Computed values

When the Mo15WY16O48(1-10) surface (#2) is calculated with r2SCAN+U, the surface energy is 1.6 J/m². When USmN2 (#123) is calculated with r2SCAN meta-GGA, the volume is 15 Å³ per atom. When Zn12Mg3PbTe16 (#119) is calculated with HSEsol, the net magnetic moment is 0.0 μB per atom. We ran a hybrid's calculation of manganese's light (HSE06 ΔSCF on r2SCAN+U's structure, scaled to measurement) on MgAg2SiS4 (#7) and found that its energy of Mn²⁺'s emission is 2.068 eV. When PdCa3N (#221) is calculated with r2SCAN meta-GGA, the net magnetic moment is 0.0 μB per atom. When Ca3Au2Bi2 (Cmmm) is calculated with r2SCAN meta-GGA, the net magnetic moment is 0.0 μB per atom. We ran RPBE on the SnAg4(121) surface (#87) and found that its adsorption energy of H by RPBE is 0.29 eV. When Zn3Hf3O (#227) is calculated with r2SCAN+rVV10, the net magnetic moment is 0.0 μB per atom. When the Hf2Sb2H(001) surface (#115) (slab: large) is calculated with learned potential, on a structure that it relaxed and DFT didn't, the adsorption energy of O by a learned potential, on a structure that it relaxed and DFT didn't is 0.47 eV. We ran PBEsol, with the gap widened to HSE06's on Al2BeSiN4 (#121) (carriers: electrons) and found that its electronic permittivity with the gap widened to HSE06's is 4.1 and its static permittivity with the gap widened to HSE06's is 8.5. When the Cu2NbTi(001) surface (#129) is calculated with r2SCAN meta-GGA, the surface energy is 1.6 J/m². When the ZrHf(10-11) surface (#187) is calculated with the study of adsorption in HSE06+D4 (starting from r2SCAN's structures) (remark: on one of two sides that nearly tie), the adsorption energy of H by HSE06+D4 is -1.32 eV.